First-principles data

Au (Im-3m) by CHGNet 0.3.0 (machine-learned potential) -> volume 18 Å³ per atom [observed: Au (Fm-3m): volume = 16.88 Å³/atom (293 K, diffraction)]
potassium thallium indium carbide KTlIn2C2 (P-6m2) by PET-MAD-S 1.6 (machine-learned potential) -> volume 22 Å³ per atom